DFT results

Crystal; Space group; Functional; Atomic volume [A^3/atom]; expt.
ordered Ba₀.₅Ca₀.₅SnSb₂; P4/mcc, tetragonal; r²SCAN; 31.7; -
YAl4N5; Cmc21; r²SCAN; 11.6; -
Co1 Ni2 P2 S2 Zn2; Pmm2, orthorhombic; r2SCAN+rVV10; 16.1; -
α-AlPO₄; -; r²SCAN; 12.9; volume = 12.86 Å³/atom (diffraction)
Ge1 Mg3 O5; R3̄m, rhombohedral; r²SCAN; 10.1; -
In1 N6 Ta3; Pbca, orthorhombic; r²SCAN; 12.4; -
Co3 O14 Ti1 Y4; R3̄m, rhombohedral; r2SCAN+U; 11.0; -
F6 Hf1 Mg1; Fm3̄m, cubic; r²SCAN; 15.7; -
Ca4 O5 Ti1; C2/m, monoclinic; r2SCAN+U; 13.1; -
Fe3 O4; P2₁/m, monoclinic; r2SCAN+U; 11.0; Fe3 O4 (Fd-3m): volume = 10.57 Å³/atom (diffraction)
Mo1 Ni1 O3; Pnma, orthorhombic; r2SCAN+U; 10.6; -
Ga1 N6 P3; P4₃2₁2, tetragonal; r2SCAN+rVV10; 10.6; -